Calculated properties

beta-GeS2 (space group P21/c); DFT (r2SCAN); V/N 27.9 Å³/atom [observed: volume 25.78 Å³/atom (diffraction)]
heazlewoodite (Ni3S2); PBE+D3 (remark: D3 may have made this false); cell parameter a 5.661 angstrom; cell length c 7.043 angstrom [observed: a = 5.73, c = 7.125 Å (heazlewoodite)]
melilite-type Ca2ZnSi2O7; hybrid DFT (HSE06); high-frequency dielectric constant ε_∞ 2.76
cubic CaTiO3 (space group Pm-3m); hybrid DFT (HSE06); E_f -3.22 eV atom⁻¹ [observed: CaTiO3 (Pnma): formation enthalpy -1660.6 kJ/mol (298 K)]